Simulation summary

| compound | symmetry | method | result | expt. |
|---|---|---|---|---|
| MgSn2 | Immm | PBE | E_form 0.0 eV/atom | - |
| FeBe2 | P-62m | PBE | V/N 8 Å^3/atom | FeBe2 (P63/mmc): volume = 8.84 Å³/atom (diffraction) |
| K4As2O7I2 | C2 | r²SCAN | E_form -1.5 eV/atom | - |
| NH3BH3 | Pmn21 | r2SCAN+rVV10 | V/N 8 Å^3/atom | volume = 8.22 Å³/atom (200 K, diffraction) |
| UB2O6 | C2/c | r2SCAN+rVV10 | E_form -2.9 eV/atom | formation enthalpy = -2543 kJ/mol (298.15 K, reaction calorimetry) |
| Mn2Ge | P63/mmc | r²SCAN | E_form -0.2 eV/atom | - |
| FePS3 | P-1 | r2SCAN+rVV10 | saturation magnetic polarisation J_s 0.00 T; min(E_non-FM) − E_FM -36 meV per magnetic atom | - |
| CaGe3Se4 | Pm | r²SCAN | E_form -0.7 eV/atom | - |